Calculated properties

formula & symmetry & system & functional & remark & theoretical minimum direct band gap [eV] & observed \\
\hline
Ga2AlBN4 & Pm & -3% biaxial strain in the (001) plane, other dimensions held & GW (G0W0@PBE) & - & 3.604 & - \\
InScN$_2$ & No. 166 & - & DFT-PBEsol & - & 2.270 & - \\
ZnSiN2 & P3m1 & - & DFT-PBEsol & - & 0.737 & - \\
galena (PbS) & - & at 1.5 GPa & GW (G0W0@PBE) & - & 0.586 & PbS (rocksalt, Fm-3m) at ambient pressure: smallest direct gap 0.41 eV (300 K, direct) \\
ScSbSe2Te & - & sheet & GLLB-SC & - & 2.196 & - \\
HgCd$_2$STe$_2$ & No. 44 & - & hybrid DFT (HSE06) & - & 0.659 & - \\
MoWTe$_4$ & - & free-standing 2D crystal, +0.8% biaxial strain in its plane & HSE06@PBE & doubtful: the k-points may have missed a band edge, or a crossing of bands & 1.437 & - \\
wurtzite AlSb & No. 186 & -1.5% uniaxial strain along [0001] & GW (G0W0@PBE) & - & 1.410 & unstrained AlSb (zincblende, F-43m): smallest direct gap 2.39 eV (0 K) \\
AlGa$_3$In$_2$N$_6$ & No. 156 & +1.6% biaxial strain in the (11-20) plane & DFT-PBE & - & 0.280 & - \\
GeO2 & Pa-3 & - & hybrid DFT (HSE06) & - & 2.368 & GeO2 (rutile, P42/mnm): band gap 4.68 eV \\
SiO$_2$ & No. 9 & -3% uniaxial strain along [100] & HSE06@PBE & - & 7.428 & unstrained SiO2 (P42/mnm): optical gap 8.75 eV (single crystal, 290 K, optical absorption threshold) \\
4H-Ge & - & +1.5% biaxial strain in the (0001) plane & PBE0 & doubtful: the step to a band edge, which was taken from another method's bands, may not hold here & 0.578 & - \\
WMoS2Se2 & Pm & +3% biaxial strain in the (001) plane, other dimensions held & DFT (LDA) & - & 1.326 & WMoS2Se2 (alloy, P63/mmc): optical gap 1.74 eV (nanostructure, UV-Vis absorbance) \\
ZrHfSr$_2$O$_6$ & No. 123 & - & DFT-PBE & - & 3.667 & - \\
Sn2ZrGeS4Se4 & C2 & on the lattice of Sn2TiGeS4Se4 & DFT (r2SCAN) & - & 1.667 & - \\
Mo$_3$WSe$_8$ & No. 187 & -1% uniaxial strain along [1-100] & GFN1-xTB (tight binding) & - & 1.186 & - \\
NbTa$_3$O$_{10}$ & No. 6 & - & HSE06@PBE & - & 4.228 & - \\
InGaCl2Br2 & C2/m & - & HSE06@PBE & - & 2.774 & - \\
Sn$_3$TiS$_7$Se & No. 156 & - & DFT-PBE & doubtful: the gap is so narrow that the bands may be crossed or inverted & 0.282 & - \\
SnPBr & No. 156 & at 2 GPa & GW (G0W0@LDA) & - & 1.765 & - \\
Ta$_2$MgO$_6$ & No. 136 & at 8 GPa & HSE06@PBE & - & 4.960 & Ta2MgO6 (P42/mnm): optical gap 4.28 eV (at an unstated temperature, from the absorption edge in transmission, on a single crystal) \\
8H-SiC & - & -1.5% biaxial strain in the (10-10) plane & DFT-PBEsol & - & 2.678 & unstrained SiC (cubic, F-43m): smallest direct gap 6.0 eV (300 K) \\
Al$_2$InP$_3$ & No. 156 & - & HSE06@PBE & - & 2.740 & - \\
ZnMgO$_2$ & No. 99 & +1.5% uniaxial strain along [001], other dimensions held & HSE06@PBE & - & 4.454 & ZnMgO2 (alloy, P63mc): band gap 4.5 eV (film) \\